Computed values

At the DFT (r2SCAN) level, cubic PtInPb in F4̄3m, No. 216 shows a total magnetic moment per atom of 0.00 μ_B/atom.
At the r²SCANh level, Nb7TcB8O32 in I-42m shows a theoretical band gap of 2.22 eV.
According to r²SCAN+rVV10, hexagonal TlTa₇Mo₂N₁₀ in P6̄m2, No. 187 has a shear modulus G of 147 GPa and an E-modulus of 373 GPa.
According to DFT (r2SCAN), cubic Mn₄Ni₇Ge₆ in Im3̄m, No. 229 has a shear modulus G of 71 GPa and an E-modulus of 181 GPa.
According to r²SCAN+rVV10, trigonal Sc₂HgB₃ in P3̄m1, No. 164 has a cell volume per atom of 12.8 Å^3/atom.
At the DFT (r2SCAN) level, orthorhombic Zn₂SiS₄ in C222₁, No. 20 shows a theoretical smallest direct gap of 3.10 eV.
At the r²SCAN+rVV10 level, 2H-tungsten ditelluride shows a shear modulus G of 32 GPa and an E-modulus of 77 GPa. When WTe2 (Pmn21) is measured, the Young's modulus is 149.1 GPa (monolayer).
At the hybrid DFT (HSE06) level, half-Heusler ZrPdGe shows a theoretical band gap of 0.89 eV.
According to r²SCAN+rVV10, orthorhombic K₃GaSb₂(121) in Ibam, No. 72 has a surface energy σ of 0.29 J/m².
According to DFT (r2SCAN), hexagonal Ga₁₂O₁₇ in P6₃/mmc, No. 194 has a ΔHf of -1.97 eV atom⁻¹.
According to DFT (r2SCAN), MgZn4Al6TiO16 in R-3m has an energy above the convex hull of competing phases of 30 meV per atom.
According to DFT (r2SCAN), LiAgZn4Al2O8 in P21/c has a cell volume per atom of 11.7 Å^3/atom.
According to DFT (r2SCAN), monoclinic K₇La₅H₂O₁₀ in C2/m, No. 12 has a ΔHf of -2.40 eV atom⁻¹.
According to DFT (r2SCAN), orthorhombic LiAlB₈ in Pmn2₁, No. 31 has a total magnetic moment per atom of 0.00 μ_B/atom.
According to DFT (r2SCAN), orthorhombic Sr₃In in Pnma, No. 62 has a density of 3.49 g/cm³, an energy above the convex hull of competing phases of 21 meV per atom, a cohesive energy of 2.27 eV atom⁻¹ and an electronic density of states at the Fermi level N(EF) of 0.33 per eV per atom.
At the DFT (r2SCAN) level, the (010) surface plane of orthorhombic Hf(CN₂)₂ (hafnium carbodiimide) in Pbcn, No. 60 shows a surface energy σ of 0.61 J/m².
According to DFT (r2SCAN), rhombohedral Al₄V₇O₁₆ in R3̄m, No. 166 has a shear modulus G of 79 GPa and an E-modulus of 208 GPa.
At the DFT-PBEsol level, a neutral oxygen vacancy defect in α-alumina in R3̄c, No. 167 (O-rich) shows a ΔEf of 6.92 eV.
According to DFT (r2SCAN), triclinic LaBi₁₂Sc₁₁O₃₆ in P1, No. 1 has a ΔHf of -2.53 eV atom⁻¹.
At the DFT (r2SCAN) level, monoclinic Zr₂GeSiSe₂ in P2₁/m, No. 11 shows a shear modulus G of 71 GPa and an E-modulus of 174 GPa.
According to DFT (r2SCAN), a neutral oxygen vacancy defect in trigonal CaRu₂O₆ in P3̄1m, No. 162 (O-rich) has a ΔEf of 3.19 eV.
According to an estimate of Ce³⁺'s light (PBEsol ΔSCF and a learned potential's force constants, scaled to measurement), monoclinic SrAlSiN₃ in Cc, No. 9 has an estimated Ce³⁺ 5d→4f emission energy of 2.50 eV.
According to r²SCAN+rVV10, hexagonal boron nitride has a theoretical band gap of 4.72 eV. Experimentally, BN (P63/mmc) has a band gap of 6.0 eV (hexagonal (α-BN), approximate).
According to hybrid DFT (HSE06), orthorhombic SnB₂O₄ in Pbcn, No. 60 has a theoretical smallest direct gap of 3.35 eV and a theoretical Eg (with SOC) of 3.33 eV.